Task: estimate the DFT (r2SCAN) result for Hf2Zr2Hg2C3 (P-3m1).
Answer: volume 15.9 Å³/atom

Q: What does DFT (r2SCAN) give for Ir4SnSb3(3-1-21) surface (R3) (remark: perhaps lowered by a distortion)?
A: The surface energy is 0.96 J/m2.

Q: What does r2SCAN+rVV10 give for ordered MoTe1.5Se0.5 (Pm)?
A: The volume is 25.2 Å³/atom.

Q: What does r2SCANh give for ordered Ga1.875Al0.125Sn0.875Si0.125O5 (Pm)?
A: The formation energy is -2.03 eV/atom.

Task: estimate the DFT (r2SCAN) result for CuMg24Cd7O31F(121) surface (Cm) (remark: may be polar).
Answer: surface energy 1.54 J/m2

Q: What does r2SCAN, against HSE06's band edges give for N-site C in alpha-calcium silicon nitride?
A: The defect's donor level, below the conduction-band bottom is 3.81 eV, the dopant acceptor level above the valence-band top is 1.70 eV and the defect's deepest level, from the nearer band edge is 1.70 eV.

Q: What does DFT (r2SCAN) give for NbV3C2(031) surface (Imma)?
A: The work function is 4.16 eV.

Task: estimate the DFT (PBEsol) result for Sm4RhSn4 (C2/m) (remark: 4f levels left out).
Answer: theoretical band gap 0.00 eV

Q: What does DFT (r2SCAN) give for AlB2-type ThNi2?
A: The root-mean-square Fermi velocity is 3.66 10⁵ m/s, the plasma frequency along a is 4.53 eV, the plasma frequency along b is 4.53 eV and the plasma frequency along c is 4.79 eV.

Q: What does DFT (r2SCAN) give for L12 lanthanum tristannide?
A: The volume is 27.7 Å³/atom.
Experimentally, LaSn3 (Pm-3m) has a volume of 27.17 Å³/atom (diffraction).

Task: estimate the r2SCAN+rVV10 result for ordered Hg0.25Zn0.75Te (I-42m).
Answer: density 6.35 g/cm³, energy above competing phases 5 meV/atom and cohesive energy 2.39 eV/atom

Q: What does DFT (r2SCAN) give for MnSc2UHfN5 (Cm)?
A: The density is 8.69 g/cm³, the energy above competing phases is 115 meV/atom, the cohesive energy is 6.38 eV/atom and the states at Fermi level is 0.27 per eV per atom.

Task: estimate the DFT (r2SCAN) result for Zr6Al4N3 (Cmcm).
Answer: formation energy -1.14 eV/atom

Task: estimate the DFT (PBEsol) result for Li18BeZn5P3(10-11) surface (P31m).
Answer: surface energy 0.80 J/m2

Task: estimate the r2SCAN+rVV10 result for In3TeSe2 (P6_3cm).
Answer: formation energy -0.57 eV/atom

Q: What does r2SCAN+rVV10 give for Ge6O11(TeO3) (P2_1)?
A: The formation energy is -1.74 eV/atom.